PBEsol predicts that SnPbSi4Ge6 (Pmm2) (2 + 2 superlattice) has a volume per atom of 24 Å³ per atom.
MACE-MPA-0 (machine-learned potential) gives Ta4AsP3 (Cm, No. 8) a volume per atom of 16 Å³ per atom.
PET-OMat-S (machine-learned potential) gives ideal β-cristobalite germanium dioxide (Fd-3m, No. 227) a volume per atom of 21 Å³ per atom. When GeO2 (P42/mnm) is measured, the volume is 9.21 Å³/atom (diffraction).
PET-OMat-S (machine-learned potential) predicts that Li2Mg2BiAs (Pmm2) (3 + 3 superlattice) has a volume per atom of 20 Å³ per atom.